DFT results

formula; space group; case; functional; remark; result; observed
perovskite KVF₃; Pm-3m; -; r2SCAN+U; -; calculated least direct gap 2.96 eV; -
CoRu₇; P-6m2; (0001) surface plane; r²SCAN; -; surface energy 2.68 J/m2; -
MnGa₃; P4₂/mnm; -; r2SCAN, harmonic; -; "lowest optical phonon at Γ (negative if imaginary) by r2SCAN 48 cm⁻¹; highest phonon at Γ without the LO shift by r2SCAN 329 cm⁻¹; lowest phonon among the waves that double the cell (negative if imaginary) by r2SCAN 49 cm⁻¹; most imaginary phonon (negative, or 0 if there is none) by r2SCAN 0 cm⁻¹; top of the phonon spectrum by r2SCAN 339 cm⁻¹; mean phonon frequency by r2SCAN 165 cm⁻¹"; -
TaFeSi₂; Immm; -; r²SCAN; -; energy of formation -0.43 eV/atom; -
AuInI₄; I-4; -; r2SCAN+rVV10; -; mass that the first step gives off as I 15.5 %; -
RbKSiO3; C2/m; (010) surface; r²SCAN; -; surface energy 0.32 J/m2; -
Sc₃Au₄Zn₂; Amm2; -; r²SCAN; -; volume 18.4 Å³/atom; -
As₄S₅; P2₁/m; -; diffusion Monte Carlo on cohesion (with LDA's fixed nodes); -; cohesive energy by diffusion Monte Carlo 3.06 eV per atom; -
Tl₂BiSbTe₄; P2/m; (001) surface plane; r2SCAN+rVV10; -; surface energy 0.32 J/m2; -
Li₄Fe₃Cr₃Sb₂O₁₆; Cm; -; r2SCAN+U; -; bulk modulus 156 GPa; -
ordered Mg₀.₂₅Zn₀.₇₅S; P-43m; (210) surface plane; r²SCAN; -; surface energy 0.76 J/m2; -
YCoSn; Pnma; -; r²SCAN; -; growth of the moments for 1% more volume 1.03 %; -
Pd₄TlAs₃; Imm2; -; r²SCAN; -; "shear modulus 28 GPa; Young's modulus 76.6 GPa"; -
SrPd₂In; Pnma; -; r²SCAN; -; net moment 0.00 μB/atom; -
CaZrO₃; R3c; -; r2SCAN0; -; volume 13.1 Å³/atom; CaZrO3 (Pm-3m): volume = 12.99 Å³/atom (diffraction)
W4MoO12; C2/m; (110) surface; r²SCAN; -; surface energy 1.11 J/m2; -
Sr₂Se₃; P-1; -; r2SCAN+rVV10; -; energy of formation -1.80 eV/atom; -
LiNbO3-type FeInO₃; -; -; HSE06 fit to orders, Monte Carlo; classical, and 563 K with the quantum factor; Néel temperature by the fit to orders in HSE06 402 K; -
Al4SiC4; P63mc; -; derived from diffusion Monte Carlo on cohesion (with LDA's fixed nodes) and from the RPA on formation and cohesion (on r2SCAN's orbitals); -; shortfall of the RPA's cohesive energy 0.30 eV per atom; -
ScAlTe3; Cmc21; -; r2SCAN+rVV10; -; "density 4.81 g/cm³; energy above competing phases 1 meV/atom; cohesive energy 4.08 eV/atom"; -
γ-Ca2SiO4; Pnma; -; HSE; -; calculated band gap 5.97 eV; -
Al₄V₂O₉; P-3c1; -; r2SCAN+U; -; "shear modulus 128 GPa; Young's modulus 328 GPa"; -
CaHfN2; R-3m; -; HSE06, on r2SCAN's cells; -; "HSE06 gap's slope with pressure -10.7 meV per GPa; slope of the HSE06 band gap with the logarithm of the volume 1.96 eV"; -
TiVP; Pnma; -; r2SCAN+rVV10; -; "shear modulus 128 GPa; Young's modulus 317 GPa"; -